Simulation summary

Compound & Space group & System & Method & Remark & Calculated lowest direct bandgap [eV] & experiment \\
\hline
SnO & Pmn2₁ & ultrathin sheet, 3 layers thick & HSE06@PBE & - & 2.856 & bulk SnO (P4/nmm): smallest direct gap 2.5 eV \\
low cristobalite (SiO₂) & - & - & HSE06@PBE & - & 7.409 & SiO2 (P42/mnm): optical gap 8.75 eV (single crystal, 290 K, optical absorption threshold) \\
Ge & P43212 & (001) surface, 7.2 Å film, hydrogen-capped & HSE06 & - & 2.151 & - \\
InAlO3 & R3m & (11-20) surface, 9.7 Å film & PBE+D3 & - & 1.464 & - \\
2H-LiNbS₂(101̄0) surface & - & 5.8 Å thick layer & HSE06@PBE & doubtful: the step to a band edge, which was taken from another method's bands, may not hold here & 0.762 & - \\
chalcopyrite AgGaS2 & I-42d & (110) surface, 4.0 Å film & AM05 & - & 2.909 & bulk AgGaS2 (I-42d): band gap 2.62 eV (298 K) \\
BaTlSiH(112̄0) surface & P3m1 & 11.3 Å thick layer & GLLB-SC & - & 1.340 & - \\
HfTiO₄(1 0 0) surface & C2/m & 15.0 Å thick layer & PBEsol & - & 2.173 & - \\